compound, space group, case, theory, remark, result, expt.
8H-silicon carbide, -, +0.8% biaxial strain in the (10-10) plane, EDIP (force field), -, average volume per atom 10.5 Å^3/atom, "unstrained SiC (8-layer polytype, P63mc): volume 10.34 Å³/atom (diffraction)"
GaLuO3, R3, on the lattice of GaScO3, GGA-PBEsol, -, elastic tensor component C44 52.60 GPa, -
wurtzite cadmium selenide, P63mc, +2% uniaxial strain along [0001], PBEsol0, -, calculated band gap 1.85 eV, unstrained CdSe (P63mc): band gap 1.7 eV (300 K)
HfZrSn2S8, C2/m, +0.5% uniaxial strain along [010], HSE06@PBE, -, calculated lowest direct bandgap 1.179 eV, -
NbSnSe4, P-3m1, -, GGA-PBE, -, density of states within about 0.2 eV of the Fermi energy 0.378 states/eV per atom, -
NbMoC2, P4/mmm, -, GGA-PBEsol, -, compression modulus 338 GPa, -
Hg2Zn3SeTe4, Imm2, -3% biaxial strain in the (001) plane, GGA-PBE, -, average volume per atom 30.6 Å^3/atom, -
Cs2Mn6O7, P42/mnm, -, PBE+U, -, magnetization M 0.00 μB per atom, -
LaCu2Si2, I4/mmm, +4.5% uniaxial strain along [110], DFT-LDA, -, density of states within about 0.2 eV of the Fermi energy 0.298 states/eV per atom; E_strained − E_unstrained 14.04 meV atom⁻¹; longitudinal stress in uniaxial tension (+) or compression (−) 5.961 GPa, -
InB2N3, P3m1, -, GGA-PBEsol, doubtful, G_Hill 106.6 GPa; isotropic Young's modulus in the Voigt–Reuss–Hill (VRH) scheme 277.4 GPa; elastic tensor component C11 327.3 GPa; elastic tensor component C12 168.8 GPa; elastic tensor component C13 119.7 GPa; elastic tensor component C33 685.5 GPa, -
Cs2Se, P63/mmc, -, r²SCAN, -, average volume per atom 41.8 Å^3/atom, -
Gd2AuSn4, P-4m2, +2.4% uniaxial strain along [100], GGA-PBEsol, -, density of states within about 0.2 eV of the Fermi energy 0.539 states/eV per atom; DOS spin polarization near E_F -21.29 %; maximum local spin moment 6.794 Bohr magnetons; E_strained − E_unstrained 2.423 meV atom⁻¹; longitudinal stress in uniaxial tension (+) or compression (−) 1.299 GPa, -
MnCoGa2, P4/mmm, -, GGA-PBEsol, -, density of states within about 0.2 eV of the Fermi energy 0.445 states/eV per atom; mean Fermi velocity ⟨v_F⟩ 4.251 10⁵ m/s; DOS spin polarization near E_F -16.49 %; maximum local spin moment 2.356 Bohr magnetons, -
Ta2Nb2V3N7, C2/m, +2.4% biaxial strain in the (001) plane, optB88-vdW, -, density of states within about 0.4 eV of the Fermi energy 0.591 states/eV per atom, -
Ga2AlAs3, I-4m2, -, DFT-LDA, -, elastic tensor component C33 112.9 GPa; elastic tensor component C44 55.10 GPa; ν_VRH 0.253; Vickers hardness (empirical model) 6.529 GPa; polycrystalline longitudinal sound velocity 5.218 km s⁻¹; polycrystalline shear wave velocity 3.000 km s⁻¹, -
MoRu2Al, Fm-3m, at 3 GPa, r2SCAN+rVV10, -, calculated band gap 0.00 eV, -
FeCo9, Amm2, -, PET-OMat-S (machine-learned potential), -, G_Hill 90.02 GPa; isotropic Young's modulus in the Voigt–Reuss–Hill (VRH) scheme 209.5 GPa, -
SnGeSi2S8, P3, -, GGA-PBE, -, average volume per atom 31.9 Å^3/atom, -
K2NiF4-type dicalcium silicate, -, "+2% biaxial strain in the (110) plane, other dimensions held", HSE06@PBE, -, calculated lowest direct bandgap 7.033 eV, -
B2 ZrRu, Pm-3m, -, GGA-PBEsol, -, elastic tensor component C44 68.35 GPa; melting point 2290 K; ν_VRH 0.313; polycrystalline longitudinal sound velocity 5.757 km s⁻¹; polycrystalline shear wave velocity 3.004 km s⁻¹; Debye temperature (elastic) 390.0 K, melting point 2130 °C
Mg6SnP, Amm2, -, PET-OMat-S (machine-learned potential), -, average volume per atom 22.3 Å^3/atom, -
ScAuGa, P63mc, -0.8% biaxial strain in the (0001) plane, GGA-PBE, -, cell length a 4.415 angstrom; lattice parameter c 6.582 angstrom; volumetric mass density 9.316 g/cc; mean NN distance 2.693 angstrom; shortest Ga–neighbor distance in the first coordination shell 2.566 angstrom; longest Ga bond length in the first coordination shell 2.566 angstrom, -
WNbAl6, C2/m, -, DFT-LDA, -, density of states within about 0.2 eV of the Fermi energy 0.419 states/eV per atom, -
beta-zirconium, Im-3m, at 1 GPa, r²SCAN, -, calculated band gap 0.00 eV, "Zr (β (bcc), Im-3m) at ambient pressure: band gap 0 eV (metallic, no gap)"
Nb2TiRe, P2/m, +1.2% biaxial strain in the (001) plane, GGA-PBEsol, -, density of states within about 0.2 eV of the Fermi energy 1.007 states/eV per atom; E_strained − E_unstrained 4.416 meV atom⁻¹; average in-plane stress (σ_xx + σ_yy)/2 (tensile > 0) 3.728 GPa, -
HfWCSi, R3m, -3% biaxial strain in the (0001) plane, PET-OMAD-S (machine-learned potential), -, average volume per atom 13.5 Å^3/atom, -
LiFe2ZnAs2, P4mm, +1% uniaxial strain along [001], GGA-PBEsol, -, density of states within about 0.2 eV of the Fermi energy 0.603 states/eV per atom; E_strained − E_unstrained 0.915 meV atom⁻¹; longitudinal stress in uniaxial tension (+) or compression (−) 1.584 GPa, -
Sn2ZrTiO6, Pmm2, -, MACE-MPA-0+D3(BJ) (machine-learned potential), -, formation energy from the elements -2.54 eV atom⁻¹, -
Pb4HgSe5, I4/mmm, -, PET-OMat-S (machine-learned potential), -, compression modulus 45 GPa, -
ZrGe3O8, C222, -, SevenNet-l3i5+D3(BJ) (machine-learned potential), -, average volume per atom 11.7 Å^3/atom, -
Pb2FeTaO6, P4/mmm, on the lattice of Ba2FeTaO6, HSE, -, maximum local spin moment 4.263 Bohr magnetons, "unstrained Pb2FeTaO6 (alloy, R3m): ordered moment 3.08 μB (for Fe, 10 K, neutron powder diffraction)"
tungsten trisulfide, P4/ncc, -, MS2, -, calculated band gap 0.99 eV, -